First-principles data

InLiSeTe [P3m1] / AM05 (remark: doubtful: it includes the strain energy of another functional's geometry) / heat of formation: -0.62 eV/atom
fluorite-type CoSi$_{2}$ [Fm-3m], +1% biaxial strain in the (001) plane / PET-OMat-S (machine-learned potential) (remark: without LO-TO splitting) / ω$_{max}$(Γ): 334 1/cm
TiHfLaNaO$_{6}$ [F-43m] / SevenNet-0 (machine-learned potential) / heat of formation: -3.13 eV/atom
In$_{2}$CdSiO$_{6}$ [I4/m] / MACE-MPA-0 (machine-learned potential) / heat of formation: -1.63 eV/atom
hafnium molybdenum nitride (HfMo$_{3}$N$_{4}$) [P-3m1], -1.5% biaxial strain in the (0001) plane / PBEsol / electronic density of states near the Fermi level (within about 0.2 eV): 0.353 states/eV per atom / ΔE vs. the undeformed cell: 9.461 meV per atom / average in-plane normal stress (+ tensile, − compressive): -10.06 GPa
barium chromium tin oxide (Ba$_{3}$Cr$_{2}$SnO$_{9}$) [P6$_{3}$mc] / PBE+U / maximum local spin moment: 2.860 μB
zinc blende BN, -2% biaxial strain in the (001) plane / CHGNet 0.3.0 (machine-learned potential) / volume per atom: 5.8 Å3/atom [experiment: unstrained BN (F-43m): volume = 5.91 Å³/atom (diffraction)]
zirconium vanadium nitride (ZrVN$_{2}$) [Pmm2] / HSE06 / magnetization M: 0.29 μB/atom
GeSi$_{2}$O$_{6}$ [C2], +1.5% uniaxial strain along [001], other dimensions held / r2SCAN (remark: doubtful) / hole effective mass (harmonic mean over directions): 3.735 mₑ
HgZn$_{2}$SeTe$_{2}$ [P3m1] / SevenNet-0 (machine-learned potential) / bulk modulus B$_{0}$: 41 GPa
indium gallium aluminum phosphide (InGa$_{2}$AlP$_{4}$) [Pm] / LDA / volume per atom: 21.0 Å3/atom
W2Se3Te, sheet / PBE (remark: doubtful) / electron affinity (EA): 3.76 eV
cobalt iron indium germanide (Co$_{4}$Fe$_{2}$InGe) [P4/nmm] / WC (remark: doubtful: the average over energy may be far from the value at the Fermi level itself, and can even change the other way) / electronic density of states near the Fermi level (within about 0.4 eV): 0.613 states/eV per atom / spin polarization near the Fermi level: -31.69 %
tantalum oxide (Ta$_{2}$O$_{5}$) [Cmmm], -1.5% biaxial strain in the (010) plane / LDA / volume per atom: 13.3 Å3/atom [experiment: unstrained Ta2O5 (Pmmm): volume = 12.73 Å³/atom (diffraction)]
Fe$_{2}$BaP$_{2}$O$_{8}$ [P-1] / r2SCAN / volume per atom: 12.3 Å3/atom
Al$_{2}$SeS, atomically thin sheet / PBEsol / in-plane ⟨Y$_{2D}$⟩: 76.20 N/m
CdSeMoO6, sheet, +1.5% biaxial strain in its plane / HSE06@PBE / electron affinity (EA): 4.64 eV
In4AlN5 [R3m] / SevenNet-l3i5 (machine-learned potential) / bulk modulus B$_{0}$: 135 GPa
intermetallic RhPtAl$_{2}$ [P4/mmm] / LDA / electronic density of states near the Fermi level (within about 0.2 eV): 0.391 states/eV per atom / Fermi-surface average of v$_{F}$: 5.988 10⁵ m/s
iron nickel boride (FeNiB) [Fmmm], -1% biaxial strain in the (100) plane / PBEsol / longest Ni–neighbour distance in the first coordination sphere: 2.098 angstrom / lattice strain Δd/d$_{0}$ of the (100) planes: 1.002 %
tausonite (TiSrO$_{3}$), -1.5% biaxial strain in the (111) plane / PBE / volume per atom: 12.1 Å3/atom [experiment: unstrained TiSrO3 (Pm-3m): volume = 11.91 Å³/atom (diffraction)]
thallium cadmium titanium telluride (Tl$_{2}$CdTiTe$_{4}$) [I-42m] / PET-MAD-S 1.6 (machine-learned potential) / Hill shear modulus: 11.20 GPa / VRH Young's modulus: 28.85 GPa / c$_{11}$: 34.81 GPa / c$_{12}$: 15.77 GPa / c$_{13}$: 13.80 GPa / c$_{33}$: 50.05 GPa
intermetallic Fe$_{2}$Pt [R32] / vdW-DF / volume per atom: 14.1 Å3/atom
trigonal Te, +1.6% biaxial strain in the (0001) plane / PBE+D3 / lowest ω$_{opt}$(Γ) (< 0 if imaginary): 80.18 1/cm